Computed values

A (11$\bar{2}$0)-oriented surface of millerite (nickel monosulfide) [R3m] (film thickness 9.4 Å) was studied in DFT-PBEsol, where its mean NN distance equals 2.182 Å, its film thickness t from the outermost nuclear positions equals 8.057 Å and its minimum distance between any two atoms equals 2.162 Å.

Within DFT-PBEsol, PdTeSe [P3m1] is found to have a density of states within about 0.4 eV of the Fermi energy of 0.425 states/eV per atom.

Within DFT-r2SCAN, neutral $\mathrm{V_{Ge}}$ (site 3 of 3) in Ge$_3$Si$_{11}$ [Cm] (56-atom host supercell, Ge-rich regime) is found to have an E$_f$ of 3.95 eV.

α-quartz germania (0001) (film thickness 5.7 Å) was studied in DFT-PBEsol, where its surface energy equals 1.77 J m-2.

The (101) surface of SrCo2As2 [I4/mmm] (11.1 Å film) was studied in DFT-PBEsol, where its mean NN distance equals 2.428 Å, its film thickness t from the outermost nuclear positions equals 10.08 Å and its minimum distance between any two atoms equals 2.198 Å.

WGeSi [I4mm] was studied in DFT-PBE, where its volume per atom equals 14.5 Å³ per atom.

Within DFT-r2SCAN, neutral $\mathrm{B_{i}}$ in rock-salt hafnium mononitride (54-atom host supercell, Hf-rich regime) (remark: doubtful) is found to have an E$_f$ of 3.59 eV.

A sheet of orthorhombic germanium monoselenide (3-layer slab) was studied in DFT-r2SCAN, where its calculated band gap equals 1.10 eV. Experimentally, GeSe (Pnma) has a band gap of 1.26 eV (nanostructure, 4 layers, diffuse reflectance).

Within DFT-PBE, Pt substituting for Os in B2 TiOs [Pm-3m] (1 in 16) is found to have a density of states within about 0.4 eV of the Fermi energy of 0.314 states/eV per atom.

Within HSE06@PBE, a (0001) film of silicon nitride (thickness ~7 Å, P replacing the outermost N atoms) is found to have an E$_{vac}$ − E$_{CBM}$ of 3.93 eV.

AlGaInP$_3$ (11$\bar{2}$0) [P3m1] (film thickness 5.9 Å) was studied in HSE06@PBE, where its calculated band gap equals 1.20 eV.

Within LAK, Be$_2$MgAs$_2$ (11$\bar{2}$0) [P$\bar{3}$m1] (film thickness 11.3 Å) is found to have an E$_{vac}$ − E$_{CBM}$ of 3.54 eV.

Within mBJ, $\mathrm{F_{O}}$ (site 2 of 2) in AlGaO$_3$ [R32] (16.7% F substitution) is found to have a total magnetic moment per cell of 1 μB and a maximum site-projected spin moment of 0.516 μB.

Within HSE06@PBE, BeLiP (1 0 0) [P4/nmm] (film thickness 9.0 Å) is found to have an E$_{vac}$ − E$_{CBM}$ of 2.79 eV.

Neutral $\mathrm{Ru_{Sb}}$ in marcasite-type ruthenium diantimonide [Pnnm] (+0.8% biaxial (001) strain, 24-atom supercell, Ru-rich conditions) was studied in DFT-r2SCAN (remark: doubtful: it includes the strain energy of another functional's geometry), where its E$_f$ equals 3.15 eV.

vacancy-ordered double perovskite cesium hexachlorotellurate [Fm$\bar{3}$m] was studied in DFT-PBEsol, where its calculated band gap equals 2.58 eV. Measurements on it find an optical gap of 3.15 eV (powder, 300 K, UV-vis absorption).

Within revPBE+D3(BJ), ordered Ge$_{0.5}$Si$_{0.5}$O$_2$ [P2$_1$/c] (remark: doubtful: it includes the strain energy of another functional's geometry) is found to have an E$_{form}$ of -2.13 eV per atom.

The (100) surface of HfO2 [P42/nmc] (8.9 Å film) was studied in rev-vdW-DF2, where its E$_{vac}$ − E$_{CBM}$ equals 2.12 eV. When HfO2 (phase not stated) is measured, the electron affinity is 2.5 eV.

Within DFT-HSE06, a sheet of BiInPCl [R3m] (3-layer slab) is found to have a calculated band gap of 0.00 eV.

ordered W$_{0.5}$Mo$_{0.5}$Si$_2$ (0 1 0) [Cmmm] (film thickness 11.7 Å) was studied in DFT-PBE (remark: doubtful: it includes the strain energy of another functional's geometry), where its surface energy equals 2.44 J m-2.

A sheet of Si$_3$H (H → F in the outermost H layer) was studied in DFT-PBEsol, where its E$_{vac}$ − E$_{CBM}$ equals 5.78 eV.

Within DFT-PBEsol, In$_2$SrSbP (11$\bar{2}$0) [P6$_3$mc] (film thickness 8.8 Å) is found to have a calculated direct gap E$_g$,dir of 0.336 eV.

Within DFT (LDA), β-TaNO (0 0 1) (film thickness 10.1 Å) is found to have a surface energy of 2.17 J m-2.

Within BLYP, AlGa$_5$N$_6$ [P31m] is found to have a calculated widest DOS gap near the Fermi level E$_F$ of 2.187 eV and a calculated energy gap between occupied and unoccupied states of 2.187 eV.

$\mathrm{Si_{Ga}}$ (site 1 of 5) in ordered GaP$_{0.4}$As$_{0.6}$ [Cm] (sublattice concentration 1/15) was studied in DFT-PBEsol, where its cell length a equals 6.878 Å, its b equals 3.941 Å, its c-axis length equals 16.14 Å, its mean dopant-site bond length (CN = 4) equals 2.337 Å and its relative change in volume per atom equals 0.216 %.

Within DFT-PBEsol, stannic oxide (0001) [P3$_2$21] (film thickness 10.4 Å) is found to have a surface energy of 0.61 J m-2.

Within DFT-PBE, zinc-blende Sn$_{0.5}$Ge$_{0.5}$ (1 1 0) (hydrogen-terminated film, 6.5 Å thick) is found to have an IP of 4.68 eV.

ordered Sn$_{0.5}$Ge$_{0.5}$O$_2$ (1 1 0) [I4$_1$md] (film thickness 9.4 Å) was studied in DFT-PBE, where its mean NN distance equals 1.915 Å, its film thickness t from the outermost nuclear positions equals 9.089 Å and its minimum distance between any two atoms equals 1.835 Å.

Within DFT-PBE, tin(IV) selenide [Fd$\bar{3}$m] is found to have a cell length a of 11.04 Å, a ρ of 5.462 g cm⁻³, a mean NN distance of 2.747 Å and a minimum distance between any two atoms of 2.747 Å. In experiments on SnSe2 (trigonal, P-3m1), the density is 6.01 g/cm³.

$\mathrm{Pb_{Bi}}$ in a sheet of BiSbTe$_3$ (sublattice concentration 1/4) was studied in PBE+D3(BJ) (remark: doubtful: it includes the strain energy of another functional's geometry), where its energy of substitution equals 0.37 eV.

Within HSEsol, Si$_6$CGe$_5$ [Pmm2] (remark: doubtful: the step to a band edge, which was taken from another method's bands, may not hold here) is found to have a calculated energy gap between occupied and unoccupied states of 0.000 eV.

Within DFT-PBE, B$_6$N$_3$As$_2$P (10$\bar{1}$0) [P31m] (film thickness 13.4 Å) is found to have a mean NN distance of 1.669 Å, a film thickness t from the outermost nuclear positions of 12.82 Å and a minimum distance between any two atoms of 1.458 Å.